First-principles data

Formula	Space group	Case	Functional	Remark	Result	experiment
β-brass (CuZn)	-	-	revTPSS	-	density of states within about 0.2 eV of the Fermi energy 0.241 states/eV per atom; mean Fermi speed 13.60 10⁵ m/s	-
Be2C	#225	ε_biax = +0.8% in the (001) plane	HSE06@PBE	-	calculated min. direct gap 4.934 eV	-
fcc Ti	-	-	PBE	-	V/N 17 Å³/atom	Ti (P63/mmc): volume = 17.66 Å³/atom (diffraction)
zinc-blende AlP	-	ε_biax = +1.2% in the (001) plane	PBEsol	-	V/N 21 Å³/atom	-
wurtzite ZnS	#186	-1% [0001] uniaxial strain	PBEsol	without LO-TO splitting	highest Γ-point phonon frequency 344 1/cm	unstrained ZnS (F-43m): highest zone-centre phonon = 276.9 cm⁻¹ (inelastic neutron scattering at room temperature)
Ti2MoCN2	I4mm	-	PBEsol	-	frequency of the lowest Γ-point optical mode (negative values denote imaginary frequencies) 148.9 1/cm	-
TaW2Mo	Pmmm	-	PBE	without LO-TO splitting	highest Γ-point phonon frequency 247 1/cm	-
B3 BeS	-	+1% [110] uniaxial strain	GW (G₀W₀@LDA)	-	calculated min. direct gap 7.268 eV	-
ordered Ta0.5Nb0.5	#221	-	MACE-MPA-0 (machine-learned potential)	-	ΔHf 0.0 eV per atom	-
NbRu2Al	#225	-	PBEsol	-	V/N 14 Å³/atom	volume = 14.43 Å³/atom (diffraction)
ordered Cd0.5Zn0.5S	#156	-	PBE	-	bulk modulus 60 GPa	-
cubic Rb2GeF6	#225	at the lattice parameters of Rb2PdF6	LDA	-	calculated E_gap 6.1 eV	-
Ti2AlC MAX phase	P63/mmc	+2% biaxial strain in the (0001) plane	vdW-DF	-	calculated E_gap 0.0 eV	unstrained Ti2AlC (MAX phase, P63/mmc): band gap = 0 eV (a metal, no gap)
wurtzite ZnO	P63mc	+1.5% biaxial strain in the (0001) plane	PBEsol	-	frequency of the lowest Γ-point optical mode (negative values denote imaginary frequencies) 91.48 1/cm; κl,avg (300 K) 45.56 W m⁻¹ K⁻¹; κ_lat ⊥ c at 300 K 44.66 W m⁻¹ K⁻¹; c-axis κ_lat at 300 K 47.34 W m⁻¹ K⁻¹; average κL at 300 K (isotopically pure) 49.91 W m⁻¹ K⁻¹	unstrained ZnO (P63mc): thermal conductivity = 54 W/(m K) (single crystal, along c, 300 K); unstrained ZnO (hexagonal, P63mc): thermal conductivity = 54 W/(m K) (300 K, mean over crystal axes); unstrained ZnO (wurtzite, P63mc): thermal conductivity = 60 W/(m K) (in the basal plane)
zinc-blende BN	-	pressurized to 8 GPa	WC	-	calculated E_gap 4.4 eV	BN (cubic, F-43m) at ambient pressure: band gap = 6.0 eV
CdTe	-	ε_biax = +1% in the (001) plane	PBEsol	-	frequency of the lowest Γ-point optical mode (negative values denote imaginary frequencies) 139.0 1/cm; κl,avg (300 K) 6.442 W m⁻¹ K⁻¹; κ_lat ⊥ c at 300 K 6.442 W m⁻¹ K⁻¹; c-axis κ_lat at 300 K 6.441 W m⁻¹ K⁻¹; average κL at 300 K (isotopically pure) 6.592 W m⁻¹ K⁻¹	unstrained CdTe (F-43m): thermal conductivity = 7.5 W/(m K) (300 K); unstrained CdTe (cubic, F-43m): thermal conductivity = 6.3 W/(m K) (300 K); unstrained CdTe (zincblende, F-43m): thermal conductivity = 0.06 W/(cm K)